Calculated properties

| crystal | space group | system | measured | functional | average volume per atom [Å³ per atom] |
|---|---|---|---|---|---|
| Ta3VC2P2 | P-3m1, trigonal | - | - | GGA-PBEsol | 12.6 |
| Ta2Co3NiSi6 (tantalum cobalt nickel silicide) | R3m, rhombohedral | at a pressure of 6 GPa | - | GGA-PBEsol | 13.3 |
| SrAuP (strontium gold phosphide) | I-4m2, tetragonal | - | - | PET-OMat-S (machine-learned potential) | 23.7 |
| intermetallic Hf6PtAl2 | P-62m, hexagonal | uniaxially strained by +1.6% along [1-100] | - | rSCAN | 20.1 |
| silicon carbide | P-4m2, tetragonal | +1% (001) biaxial strain | unstrained SiC (R3m): volume = 10.33 Å³/atom (diffraction) | GGA-PBEsol | 10.6 |
| intermetallic CoAg2CuIn2 | P3m1, trigonal | - | - | SOGGA | 15.8 |
| C32H34N2O2Se2 | P-1 | - | - | r2SCAN+D3(BJ) | 9.0 |
| LuCo2As2 (lutetium cobalt arsenide) | I4/mmm, tetragonal | - | - | WC | 15.0 |
| Zr3SSe2Te3 | P3m1, trigonal | - | - | BEEF-vdW | 29.7 |
| Ga2Al4N3As3 | P3m1, trigonal | uniaxially strained by +0.8% along [1-100] | - | GGA-PBEsol | 16.2 |
| HfTi7B4N4 | Cm, monoclinic | - | - | GGA-PBEsol | 10.2 |
| Sc2C | P-3m1 | - | - | LAK | 18.4 |